DFT results

crystal & symmetry & system & expt. & method & remark & result \\
\hline
NbAlCr2Se6 & R3, #146 & +1.5% (0001) biaxial strain, out-of-plane dimension fixed & - & PBE & - & total magnetic moment per atom 0.4 μB per atom \\
ordered Mg0.5Zn0.5Se & P-4m2, #115 & - & - & PBEsol & without LO-TO splitting & highest Γ-point phonon frequency 304 cm⁻¹ \\
Ir2CoRh & C2/m, #12 & - & - & r2SCAN & not the ground state & D(E) averaged from about 0.2 eV below to about 0.2 eV above EF 0.932 states/eV per atom; mean Fermi velocity ⟨vF⟩ 4.294 10⁵ m/s; degree of spin polarisation around EF -15.08 %; highest spin magnetic moment among all atomic sites 2.014 μB \\
GeSi5 & I-4m2, #119 & at p = 4 GPa & - & Tersoff (force field) & - & lowest zone-center optical phonon frequency (negative if imaginary) 166.8 cm⁻¹ \\
Mo2HfN3 & Cm, #8 & - & - & PET-MAD-S 1.6 (machine-learned potential) & - & elastic Debye temperature θD 565.4 K \\
monoclinic H2CdO2 & - & uniaxial strain ∥ [100]: -1% & - & PBEsol & - & total energy per atom referenced to zero strain 0.137 meV atom⁻¹; uniaxial normal stress (compression negative) -0.395 GPa \\
Sn3Si5 & Cm & -2.4% uniaxial strain along [100] & - & LDA & - & first-shell Sn bond distance (max.) 2.712 Å; mean transverse strain ε_trans 0.528 % \\
WSSe & P-3m1, #164 & +3% (0001) biaxial strain, out-of-plane dimension fixed & WSSe (P3m1): optical gap 1.89 eV (film, 1 layer, 4 K, reflectance contrast and photoluminescence) & HSE06@PBE & - & calculated bandgap energy 1.1 eV \\
GeSiO3 & - & free-standing 2D crystal & - & PBEsol & - & ionization potential (IP) 5.9 eV \\
ordered K0.4Na0.6Cl & I4/mmm, #139 & - & - & PBEsol & - & static k value 9 \\
ordered GeSe0.375Te0.625 & Cm, #8 & -1.5% isotropic strain within the (001) plane & - & r2SCAN & - & volume per atom 26 Å3/atom \\
InBAs2 & P3m1, #156 & - & - & LDA & - & D(E) averaged from about 0.2 eV below to about 0.2 eV above EF 0.175 states/eV per atom; mean Fermi velocity ⟨vF⟩ 4.216 10⁵ m/s \\
Cs2Sb2Ni2O7 & P-3m1, #164 & - & - & r2SCAN & - & total magnetic moment per atom 0.0 μB per atom \\
Au3K2 & Immm, #71 & - & - & LDA & - & D(E) averaged from about 0.2 eV below to about 0.2 eV above EF 0.203 states/eV per atom \\
Mn2P & P-62m & - & density 6.333 g/cm³ (X-ray), a = 6.08, c = 3.45 Å (Fe2P type) & PBEsol & - & calculated density 7.003 g/cm^3; mean nearest-neighbor separation 2.293 Å; cell length a 5.998 Å; lattice parameter c 3.216 Å; mean first-shell distance ⟨R⟩ for the Mn site 2.502 Å \\
HfTiO4 & P-4m2 & - & HfTiO4 (orthorhombic, Pbcn): optical gap 3.42 eV (nanostructure, nanocrystalline sputtered film, allowed indirect transition, optical transmission) & GW (G0W0@PBE) & - & calculated bandgap energy 3.9 eV \\
zinc-blende GaAs & - & - & Poisson's ratio 0.24, Knoop hardness 750 kgf/mm² (50 g load), longitudinal speed of sound 5.2 km/s (cubic), transverse speed of sound 3.35 km/s (single crystal, 300 K, piezoelectrically active shear mode), Debye temperature 360 K (zinc blende, calorimetric) & r2SCAN & - & νH 0.238; Vickers hardness (empirical model) 7.101 GPa; polycrystalline longitudinal sound velocity 5.109 km/s; transverse acoustic velocity vT in polycrystalline form 2.994 km/s; elastic Debye temperature θD 348.1 K \\
Mn2Ge2Se2TeS & Pm, #6 & - & - & rVV10 & not the ground state & mean first-shell distance ⟨R⟩ for the Mn site 3.017 Å \\
Pt2CoRh & C2/m, #12 & - & - & PBE & - & total magnetic moment per atom 0.8 μB per atom \\
Sn2W2S5Se3 & Cm, #8 & - & - & LDA & doubtful: the average over energy may be far from the value at the Fermi level itself, and can even change the other way & D(E) averaged from about 0.4 eV below to about 0.4 eV above EF 0.412 states/eV per atom \\
Li6LaYSb4 & P2/m & - & - & PBE & - & ΔEf -0.9 eV atom⁻¹ \\
InGa3N4 & Cm & +1% biaxial strain in the (100) plane & In0.25Ga0.75N (alloy, wurtzite, P63mc): band gap 2.71 eV (film, spectroscopic ellipsometry) & HSE06@PBE & - & calculated bandgap energy 1.9 eV \\
Ga2In2Sb3P & R3m, #160 & uniaxial strain ∥ [11-20]: +3% & - & PBE & - & mean transverse strain ε_trans -0.891 % \\
27R-SiC & - & uniaxial strain ∥ [0001]: +1.5% & - & PBEsol & - & mean transverse strain ε_trans -0.133 % \\
rhombohedral GeTe & - & at p = 6 GPa & - & LDA & - & lowest zone-center optical phonon frequency (negative if imaginary) 66.29 cm⁻¹ \\
SbAsV2O8 & P1 & - & - & PBEsol & doubtful & hole effective mass (harmonic mean over directions) 1.512 m₀ \\
Sn6Mn6Eu & P6/mmm, #191 & - & - & PBE+U & - & highest spin magnetic moment among all atomic sites 6.790 μB \\
ZrCe & R-3m, #166 & +1% isotropic strain within the (0001) plane & - & PBE & - & volume per atom 26 Å3/atom \\
Mn & Im-3m & - & Mn (I-43m): volume 12.20 Å³/atom (diffraction) & PET-OMat-S (machine-learned potential) & not the ground state & volume per atom 11 Å3/atom \\
AgCaAs & P6_3/mmc, #194 & at the lattice parameters of SrAgAs & unstrained AgCaAs (P-62m): Debye temperature 278 K (single crystal, calorimetric, low-temperature Cp/T fit with T^3 and T^5 terms) & MACE-MPA-0 (machine-learned potential) & - & second-order elastic constant C44 13.36 GPa; νH 0.279; polycrystalline longitudinal sound velocity 3.304 km/s; transverse acoustic velocity vT in polycrystalline form 1.830 km/s; elastic Debye temperature θD 206.2 K \\
In6TeSSe4 & - & free-standing 2D crystal, uniaxially strained in-plane by +3.2%, normal to a shortest lattice vector & - & PBE+rVV10L & doubtful & ionization potential (IP) 5.8 eV \\
ordered W0.75Mo0.25O3 & Pmm2, #25 & -1.5% isotropic strain within the (001) plane & - & PBE & doubtful & hole effective mass (harmonic mean over directions) 1.567 m₀ \\